- Au2MnHf6 [Pmc21, #26]: r²SCAN volume 19.8 A^3/atom
- Zn3Ru [I4/mmm, #139]: r²SCAN volume 13.5 A^3/atom; vs experimental value: volume = 13.80 Å³/atom (293 K, diffraction)
- Rh2SrF11 [I4/mcm, #140]: r²SCAN volume 15.2 A^3/atom
- Bi3In2Cs3 [Cmcm, #63]: r2SCAN+rVV10 volume 41.2 A^3/atom
- MoK2Br4F2 [Fmmm, #69]: r2SCAN+U+rVV10 volume 26.4 A^3/atom
- UHgTl2I6 [P1, #1]: r2SCAN+U volume 50.0 A^3/atom
- PdY4Te2Se [P2/m, #10]: r2SCAN+rVV10 volume 26.7 A^3/atom
- Ga8Zn2Ag [C2/m, #12]: r²SCAN volume 18.6 A^3/atom
- Ce4C2Br5 [Immm, #71]: r2SCAN+rVV10 volume 26.2 A^3/atom
- Sn3GaIn3 [P-1, #2]: r²SCAN volume 25.9 A^3/atom
- Sc2KRbBr8 [R-3, #148]: r2SCAN+rVV10 volume 36.3 A^3/atom
- Mn8WZr3 [P1, #1]: r²SCAN volume 15.8 A^3/atom
- Mn3CoMgO8 [C2/m, #12]: r2SCAN+U volume 10.7 A^3/atom
- SiH2Cl2 [Fdd2, #43]: r2SCAN+rVV10 volume 20.3 A^3/atom
- IrPd3Al4 [R3]: r²SCAN volume 14.3 A^3/atom
- InKFr2Cl6 [Fm-3m, #225]: r2SCAN+rVV10 volume 32.4 A^3/atom
- ZnAuZr2 [Amm2, #38]: r²SCAN volume 19.5 A^3/atom
- BiLa5S4 [C2/m, #12]: r2SCAN+rVV10 volume 27.3 A^3/atom
- SnPaRb2Se4 [P2/m, #10]: r2SCAN+rVV10 volume 31.8 A^3/atom
- BiPdSb [P213, #198]: r²SCAN volume 24.5 A^3/atom
- CoO2 [C2/m, #12]: r2SCAN+U volume 10.5 A^3/atom; vs experimental value: CoO2 (Cm): volume = 10.12 Å³/atom (diffraction)
- Sn2CaSrBr8 [P2/m, #10]: r2SCAN+rVV10 volume 34.5 A^3/atom
- CuLaCaTeS2 [Cmcm, #63]: r2SCAN+rVV10 volume 26.1 A^3/atom
- Hf3Mn2Ru [Cmmm]: r²SCAN volume 16.6 A^3/atom
- VC2O6 [P21/c, #14]: r2SCAN+U volume 10.9 A^3/atom
- Cd3CaCl8 [R-3m, #166]: r2SCAN+rVV10 volume 25.3 A^3/atom
- AuCu [Pmma, #51]: r²SCAN volume 14.5 A^3/atom; vs experimental value: AuCu (P4/mmm): volume = 14.39 Å³/atom (diffraction)
- W2Gd2O9 [P-1, #2]: r²SCAN volume 12.6 A^3/atom
- Au2Ba4N [P21/m, #11]: r²SCAN volume 37.6 A^3/atom
- Cu3Ni [Pm-3m, #221]: r²SCAN volume 11.1 A^3/atom
- NaTl4Br5 [Immm]: r2SCAN+rVV10 volume 33.8 A^3/atom
- RuLa2C4 [Ibam, #72]: r²SCAN volume 15.8 A^3/atom